Simulation summary

DFT-PBEsol gives the lanthanum zirconium oxide La₂Zr₂O₇ (Fd3̄m) (-1.6% uniaxial strain along [001]) an electron effective mass of 0.96 m₀.

rVV10 predicts that TlSe-type In₀.₅Ga₀.₅Se (-4.5% biaxial strain in the (100) plane) has a V/N of 25.5 Å^3/atom.

DFT-r2SCAN gives HfGeSiO₆ (P2) a V/N of 17.9 Å^3/atom.

DFT-PBEsol predicts that ordered InP₀.₂₅As₀.₅Sb₀.₂₅ (Pmm2) (+2.4% biaxial strain in the (001) plane, other dimensions held) has an average nearest-neighbor distance ⟨d_NN⟩ of 2.658 Å, a shortest bond length from In to its first coordination sphere of 2.585 Å and a maximum distance from In to its first-shell neighbors of 2.849 Å.

WC gives Gd₂O₂Se (I4/mmm) a net magnetization of 2.80 Bohr magnetons per atom.

DFT-PBEsol gives ZrTaSe₂Te₂ (P2/m) a ⟨d_NN⟩ (Ta site, 6-fold coordination) of 2.665 Å.

PET-OMAD-S (machine-learned potential) gives alpha-Ga2O3 (R-3c) (+1.2% uniaxial strain along [11-20]) a V/N of 9.8 Å^3/atom. In experiments on unstrained Ga2O3 (C2/m), the volume is 10.44 Å³/atom (273 K, diffraction).

SCAN predicts that Sn2GeSiO8 (Cmm2) has a harmonic average of the effective mass of holes over crystal directions of 1.541 m₀.

MACE-MPA-0 (machine-learned potential) predicts that intermetallic CoAg₃ (P6̄m2) has a V/N of 16.4 Å^3/atom.

r2SCAN+rVV10 gives marcasite-type RuP₂ a Hill shear modulus of 154.9 GPa, an E_VRH of 371.3 GPa, a ν_VRH of 0.199, a speed of sound (longitudinal, polycrystalline) of 8.131 km s⁻¹ and a speed of sound (shear waves, polycrystal) of 4.985 km s⁻¹.

GLLB-SC gives SbI3 (P63) a harmonic average of the effective mass of holes over crystal directions of 2.964 m₀.

PET-MAD-S 1.6 (machine-learned potential) gives ordered ZnSe₀.₅Te₀.₅ (R3̄m) a Hill shear modulus of 34.06 GPa, an E_VRH of 87.57 GPa, an elastic modulus C11 of 112.2 GPa, an elastic modulus C12 of 47.29 GPa, an elastic modulus C13 of 44.27 GPa and an elastic modulus C33 of 116.6 GPa.

PET-MAD-S 1.6 (machine-learned potential) predicts that an ultrathin sheet of ordered Sb₂Se₀.₅Te₂.₅ has a lowest q = 0 optical phonon frequency ν_opt (minus sign if imaginary) of 37.93 1/cm.

PBE+D3(BJ) predicts that MoSeTe (P6̄m2) (remark: doubtful) has an electron effective mass of 0.47 m₀.

MACE-MPA-0 (machine-learned potential) predicts that Rb2WTlF6 (Fm-3m) has a V/N of 22.1 Å^3/atom.

DFT-PBE predicts that Zr3VC4 (Pm-3m) (+2% biaxial strain in the (110) plane, other dimensions held) has a calculated electronic band gap of 0.00 eV.

MACE-MPA-0 (machine-learned potential) gives the ruthenium iridium silicide RuIrSi₂ (P2₁) a compression modulus of 281 GPa.

DFT (LDA) gives the cobalt nickel silicide Co₄NiSi₁₀ (R3̄m) (+3% shear strain between [1-100] and [0001]) an electronic density of states near the Fermi level (within about 0.4 eV) of 0.300 states/eV per atom.

DFT-PBE predicts that PbZnSeTe (R3m) has an electron effective mass of 0.22 m₀.

DFT-PBE gives the barium tin oxide BaSnO₃ (P4/mmm) (on the lattice of SrSnO3) an average nearest-neighbor distance ⟨d_NN⟩ of 2.211 Å and a ⟨d_NN⟩ (Ba site, 8-fold coordination) of 2.893 Å.

DFT-PBEsol gives the barium lead titanium oxide BaPbTi₂O₆ (Pmm2) a V/N of 12.7 Å^3/atom.

HSE06@PBE predicts that ordered Mg₀.₇₅Cd₀.₁₂₅Zn₀.₁₂₅O (P4/mmm) has a calculated lowest direct band-gap energy E_dir of 4.463 eV.

DFT-PBE gives Ni4GeSi3 (R3) (+0.5% biaxial strain in the (0001) plane) an a of 6.471 Å, a unit cell dimension c of 7.974 Å, a crystallographic density D_x of 6.748 g/cm^3, an average nearest-neighbor distance ⟨d_NN⟩ of 2.391 Å, a shortest bond length from Ge to its first coordination sphere of 2.444 Å and a maximum distance from Ge to its first-shell neighbors of 2.508 Å.

SevenNet-0 (machine-learned potential) gives the iridium cobalt nickel silicide IrCoNi₂Si₄ (Pm) (remark: without LO-TO splitting) a top zone-centre optical mode of 414 1/cm.

DFT-r2SCAN gives YMn2Ge2C (P4/mmm) (spins ferromagnetic) a net magnetization of 0.82 Bohr magnetons per atom.

DFT-r2SCAN predicts that ordered In₀.₂₅Al₀.₇₅N (Cm) (remark: doubtful: it includes the strain energy of another functional's geometry) has a ΔH_f of -1.21 eV/atom.

HSE06@PBE gives MoSTe (R3m) (+1.2% biaxial strain in the (0001) plane) a calculated lowest direct band-gap energy E_dir of 1.954 eV.

DFT-PBE gives Na3LiBrCl3 (Ima2) (remark: doubtful) a harmonic average of the effective mass of holes over crystal directions of 2.156 m₀.

DFT-PBEsol predicts that Sr (Fm3̄m) (remark: doubtful: differences from other cells or methods may come from unequal k-meshes, smearings or other settings) has a Hill shear modulus of 6.34 GPa, an E_VRH of 16.35 GPa, an elastic modulus C11 of 16.09 GPa, an elastic modulus C12 of 11.35 GPa and an elastic modulus C44 of 11.95 GPa. Experimentally, it has a shear modulus of 6.08 GPa, a Young's modulus of 16 GPa (fcc), a C11 of 17 GPa (from measured phonon spectra), a C12 of 12.04 GPa (from measured phonon spectra) and a C44 of 9.9 GPa (from measured phonon spectra).

DFT-PBEsol gives the cesium zinc chloride Cs₃ZnCl₅ (I4/mcm) a V/N of 33.2 Å^3/atom. As measured, it has a volume of 34.39 Å³/atom (292 K, diffraction).

PET-MAD-S 1.6 (machine-learned potential) gives the silver copper antimonide Ag₅CuSb₂ (Pm) a ΔH_f of 0.10 eV/atom.

DFT-PBE predicts that intermetallic Co₂Ag₃Cu₁₁ (P3m1) (remark: doubtful: it includes the strain energy of another functional's geometry) has a ΔH_f of 0.24 eV/atom.